Simulation summary

Task: estimate the PET-MAD-S 1.6 (machine-learned potential) result for tetragonal RbLi2F3 (space group I4/mmm).
Answer: formation enthalpy -3.08 eV atom⁻¹

Q: What does PBEsol give for Ga_Hg in tetragonal Cd2Hg2SeTe3 (space group P-4m2) (1 of 8 replaced)?
A: The substitutional energy is 0.19 eV.

Q: What does r2SCAN give for Si_C (6-fold site) in rhombohedral Al8C3N4 (space group R-3m) (1 of 9 replaced)?
A: The substitutional energy is 3.39 eV.

Task: estimate the sX-LDA result for the (110) facet of cubic HfNH (space group F-43m) (5.2 Å slab).
Answer: CBM depth below vacuum 3.56 eV

Q: What does LDA give for Te_As (site 1 of 4) in orthorhombic Ga8As5Sb3 (space group Pmm2) (1 of 10 replaced) (remark: doubtful: it includes the strain energy of another functional's geometry)?
A: The substitutional energy is 0.54 eV.

Task: estimate the MACE-MPA-0 (machine-learned potential) result for the (11-20) facet of rhombohedral AgInSeTe (space group R3m) (6.7 Å slab).
Answer: surface energy 0.18 J/m^2

Task: estimate the r2SCAN result for β-Ge3N4 (space group P63/m).
Answer: lattice parameter a 8.043 angstrom and c 3.080 angstrom
In experiments on it, a = 8.032 Å (powder diffraction).

Q: What does MS-PBEl give for neutral As_Nb in tetragonal BaNbAs (space group P4/nmm) (24 atoms per supercell, pure elements as reference) (remark: doubtful: it includes the strain energy of another functional's geometry)?
A: The defect formation enthalpy ΔHf is 0.52 eV.

Q: What does optB88-vdW give for orthorhombic ZrPdSb (space group Pnma)?
A: The electronic DOS in a window of about ±0.4 eV centered on the Fermi energy is 0.513 states/eV per atom.

Q: What does PBEsol give for monoclinic RbKGe2H6 (space group Pm)?
A: The harmonic mean of the directional hole effective masses is 1.255 m_0, the Voigt–Reuss–Hill shear modulus is 7.62 GPa, the polycrystalline Young's modulus (Hill) is 19.09 GPa, the highest zone-center phonon frequency of the computed cell is 1722 cm-1, the excess enthalpy over a mechanical mixture of P21/m KGeH3 and P21/m RbGeH3 is 1.909 meV per atom and the Poisson's ratio (Hill) is 0.252.

Q: What does PBEsol give for the (010) facet of monoclinic La4AuBr5 (space group C2/m) (6.1 Å slab)?
A: The electronic DOS in a window of about ±0.2 eV centered on the Fermi energy is 0.833 states/eV per atom.

Q: What does r2SCAN give for the (110) surface of Hf5Co4Zn (space group P4/mmm) (8.9 Å film)?
A: The electronic DOS in a window of about ±0.2 eV centered on the Fermi energy is 0.583 states/eV per atom, the spin polarisation near the Fermi level is 15.21 % and the largest on-site spin moment is 1.459 Bohr magnetons.

Task: estimate the SevenNet-l3i5 (machine-learned potential) result for tetragonal Nb2MoCo (space group P4/mmm).
Answer: incompressibility 205 GPa

Q: What does BEEF-vdW give for the (110) surface of MgNb2Rh3 (space group P4/mmm) (4.1 Å film) (remark: doubtful)?
A: The electronic DOS in a window of about ±0.2 eV centered on the Fermi energy is 0.912 states/eV per atom.

Q: What does WC give for Nb substituting for Mg in rock-salt MgSe (space group Fm-3m) (1 in 16)?
A: The net spin magnetization integrated over the cell is 3 Bohr magnetons and the largest on-site spin moment is 1.792 Bohr magnetons.

Q: What does rMGGAC give for Cu_Al in normal spinel MgAl2O4 (1 of 16 replaced)?
A: The computed maximum bandgap in the neighbourhood of the Fermi energy is 3.942 eV and the computed gap between the highest occupied and lowest unoccupied levels is 1.988 eV.

Q: What does SevenNet-0 (machine-learned potential) give for Y2Cr2CSi2 (space group C2/m)?
A: The average volume per atom is 16.5 A^3/atom.

Q: What does GFN1-xTB (tight binding) give for orthorhombic ZrMo3S8 (space group Imm2) (remark: doubtful: it relaxed to a cell whose proportions differ from the given one's by over 8%)?
A: The electronic DOS in a window of about ±0.4 eV centered on the Fermi energy is 0.353 states/eV per atom.

Task: estimate the HISS result for a thin film exposing the (010) face of Ca2AlSi (~11 Å thick, indexed on the ordered crystal's axes).
Answer: electronic DOS in a window of about ±0.2 eV centered on the Fermi energy 0.303 states/eV per atom

Q: What does HSE06 give for the (11-20) facet of hexagonal LiBaBi (space group P63/mmc) (7.5 Å slab)?
A: The computed bandgap energy is 0.44 eV.

Task: estimate the v2-sregTM result for tetragonal ZrVN2 (space group P4/mmm).
Answer: reflectance R at λ = 589 nm 22.60 %, 589 nm refractive index 1.851, extinction coefficient κ (λ = 589 nm) 1.199, 193 nm refractive index 2.531 and extinction coefficient κ (λ = 193 nm) 1.607

Q: What does r2SCAN give for rhombohedral Sc4PtCu2Ga (space group R-3m)?
A: The average volume per atom is 17.6 A^3/atom.

Task: estimate the HSE06 result for rhombohedral K3Ag3As2 (space group R-3m).
Answer: elastic modulus C44 11.64 GPa, Poisson's ratio (Hill) 0.307, polycrystalline longitudinal elastic wave velocity vl 2.949 km s⁻¹, speed of sound (shear waves, polycrystal) 1.556 km s⁻¹ and θD from the mean sound velocity 169.5 K

Task: estimate the LDA result for an atomically thin sheet of monoclinic CaSb2O4 (space group C2/m) (1L).
Answer: harmonic mean of the directional hole effective masses 1.029 m_0

Task: estimate the HSE06 result for Zr substituting for W in TiWP2 (space group P-3m1) (1 in 9).
Answer: electronic DOS in a window of about ±0.4 eV centered on the Fermi energy 0.360 states/eV per atom

Q: What does OFR2 give for a neutral Ca vacancy (next to 9 Ca and 3 Mg) in Ca5Mg (space group P-62m) (36-atom cell)?
A: The electronic DOS in a window of about ±0.4 eV centered on the Fermi energy is 1.085 states/eV per atom.

Task: estimate the PET-OMAD-S (machine-learned potential) result for Ba2Au3 (space group R-3m).
Answer: Voigt–Reuss–Hill shear modulus 14.49 GPa, polycrystalline Young's modulus (Hill) 38.12 GPa, elastic modulus C11 69.31 GPa, elastic modulus C12 43.28 GPa, elastic modulus C13 23.77 GPa and elastic modulus C33 31.14 GPa

Task: estimate the HSE06 result for tetragonal NiC4N6 (space group P42/mnm).
Answer: computed maximum bandgap in the neighbourhood of the Fermi energy 4.374 eV, computed gap between the highest occupied and lowest unoccupied levels 4.374 eV and largest on-site spin moment 1.757 Bohr magnetons
In experiments on NiC4N6 (Pnnm), the ordered moment is 2.21 μB (for Ni, neutron powder diffraction).

Task: estimate the HSE06 result for neutral V_Co in orthorhombic Co2PtNi2Al3 (space group Cmmm) (32 atoms per supercell, pure elements as reference) (remark: doubtful: it includes the strain energy of another functional's geometry).
Answer: defect formation enthalpy ΔHf -5.26 eV

Task: estimate the rVV10 result for an atomically thin sheet of rhombohedral Cu2MoBr6 (space group R-3) (2-layer-thick film).
Answer: computed bandgap energy 0.00 eV

Task: estimate the r2SCAN result for an atomically thin sheet of monoclinic MnAsS4 (space group C2/m) (1L).
Answer: magnetization M 0.39 μB per atom

Q: What does PET-OMat-S (machine-learned potential) give for trigonal Pu2TaRh9 (space group P-3m1)?
A: The average volume per atom is 15.7 A^3/atom.